First-principles data

r-TiAl<sub>2</sub> / WC / average volume per atom: 15.7 Å^3/atom [measured: TiAl2 (Cmmm): volume = 16.09 Å³/atom (diffraction)]
indium gallium arsenide In<sub>4</sub>GaAs<sub>5</sub> (Cm), neutral In-on-As antisite (site 3 of 5), 30-atom cell, from the pure elements / DFT-PBEsol (remark: doubtful) / formation energy: 2.01 eV
Ge<sub>3</sub>Si (Pmc2<sub>1</sub>), Ga replacing Ge (site 3 of 3), 1 in 24 / vdW-DF-cx (remark: doubtful: it includes the strain energy of another functional's geometry) / ΔE<sub>sub</sub>: 0.22 eV
cesium lanthanum telluride CsLaTe<sub>2</sub> (R-3m) / r²SCAN+D3(BJ)-ATM / formation energy from the elements: -1.77 eV per atom
anticotunnite Li<sub>2</sub>O (001), 8.7 Å film / rev-vdW-DF2 / EA: 1.51 eV
La<sub>5</sub>PSb<sub>4</sub> (I4/mmm), neutral native Sb interstitial, 30-atom cell, from the pure elements / DFT (LDA) (remark: doubtful: it includes the strain energy of another functional's geometry) / formation energy: 2.18 eV
yttrium vanadium oxide Y<sub>2</sub>VO<sub>5</sub> (C2/c), S replacing O (site 2 of 5), 1 in 20 / AM05+U / net spin magnetic moment per cell: 4 μ_B / maximum spin magnetic moment on a single atom: 0.963 μ_B
Pb4SnSSe4 (I4/m), (110) surface, 13.5 Å film / DFT-HSE06 / ionization potential: 4.67 eV
Ta8Ru (I4/mmm), (110) surface, 20.7 Å film / DFT-PBEsol / work function Φ: 4.88 eV
KNaSmTaO<sub>5</sub> (100) (P4/nmm), 11.3 Å film / DFT-r2SCAN / surface energy per unit area: 0.80 J/m²
Co4PdAl5 (P4/mmm), (101) surface, 5.5 Å film / DFT-r2SCAN / surface energy per unit area: 2.33 J/m²
CrSeI (P2<sub>1</sub>/m) / DFT-HSE06 (remark: doubtful) / effective mass of electrons: 0.54 m0
CaBiSe<sub>2</sub>Br (C2/m) / PET-OMat-S+D3(BJ) (machine-learned potential) / average volume per atom: 29.3 Å^3/atom
Pt3Se4Te2, Bi substituting for Pt (next to 3 Se and 3 Te) in a sheet, 1 in 9 / DFT (LDA) (remark: doubtful) / ionization potential: 4.99 eV
K<sub>2</sub>Sb<sub>2</sub>STe<sub>3</sub> (P1) / DFT-PBEsol / average volume per atom: 35.6 Å^3/atom
WTiMo2S8 (Pmm2), neutral S vacancy (next to 2 Mo and 1 W), 24-atom cell / r²SCAN+D3(BJ) / density of electronic states g(E) within roughly 0.4 eV on either side of the Fermi level: 0.335 states/eV per atom
niobium sulfide Nb<sub>2</sub>S (P4/nmm) / HSE06+D3(BJ) / average volume per atom: 15.8 Å^3/atom
CaMg2Cu2 (C2/m), (001) surface, 10.0 Å film / DFT-PBEsol / density of electronic states g(E) within roughly 0.2 eV on either side of the Fermi level: 0.457 states/eV per atom
tantalum cobalt silicide TaCo<sub>6</sub>Si<sub>6</sub> (P6/mmm), (10-11) facet, 7.3 Å film / DFT-HSE06 / theoretical E<sub>g</sub>: 0.00 eV
BaMnRhP2 (I-4m2), neutral P vacancy, vs. pure elements, 25 atoms/cell / DFT (LDA) (remark: doubtful: it includes the strain energy of another functional's geometry) / formation energy: 3.97 eV
Ge<sub>2</sub>Si (P2<sub>1</sub>), neutral Li interstitial, 24-atom cell, Si-rich / DFT-PBEsol / formation energy: 0.46 eV
Ga<sub>2</sub>AlAs<sub>2</sub>Sb (Pm), neutral As-site vacancy (site 2 of 4), 24-atom cell / DFT-r2SCAN / mean outward NN displacement Δr around the defect: -0.079 angstrom / maximum host-atom displacement Δr<sub>max</sub>: 0.606 angstrom
Sr2Cu3Al6 (P31m), neutral Cu vacancy, 33-atom cell / DFT-r2SCAN / mean outward NN displacement Δr around the defect: 0.113 angstrom / maximum host-atom displacement Δr<sub>max</sub>: 0.473 angstrom
vanadium selenide VSe<sub>2</sub> (P-6m2), free-standing 2D crystal, 1 layer / SCAN+rVV10 / EA: 5.21 eV
Y2ScAlO6 (R-3), Ti substituting for Sc, 1 in 4 / DFT-r2SCAN / a: 5.474 angstrom / c: 12.97 angstrom / ⟨d⟩ from the doped site to its 6 NNs: 2.045 angstrom / ΔV<sub>atom</sub>/V<sub>atom</sub>: -1.054 %
CdZnO2 (Cm), neutral Zn vacancy (site 3 of 4), 32-atom cell, from the pure elements / MACE-MPA-0 (machine-learned potential) / formation energy: 4.52 eV
β-MoB2 (R-3m), Al substituting for Mo, 1 in 8 / DFT-PBEsol / density of electronic states g(E) within roughly 0.4 eV on either side of the Fermi level: 0.231 states/eV per atom
Ti<sub>2</sub>Pd<sub>2</sub>GaBi intermetallic (I-42d) / DFT-PBEsol / effective mass of electrons: 0.82 m0
lithium strontium iron nitride LiSr<sub>2</sub>Fe<sub>2</sub>N<sub>3</sub> (C2/c), neutral N-site vacancy (3-fold site), 32-atom cell, from the pure elements / PET-OMat-S (machine-learned potential) / formation energy: 2.30 eV
Cu4Zn5 (I4/mmm), (100) surface, 7.9 Å film / DFT-PBEsol / surface energy per unit area: 1.67 J/m²
magnesium cadmium bismuth selenide Mg<sub>6</sub>Cd<sub>9</sub>Bi<sub>2</sub>Se<sub>13</sub> (Cm), far pair / DFT-HSE06 / theoretical largest energy gap near the Fermi level: 0.772 eV / theoretical energy separation between the highest filled and lowest empty states: 0.772 eV
Ca<sub>2</sub>Ir<sub>2</sub>Ga intermetallic (Immm), (100) facet, 6.0 Å film / DFT-r2SCAN / surface energy per unit area: 1.31 J/m²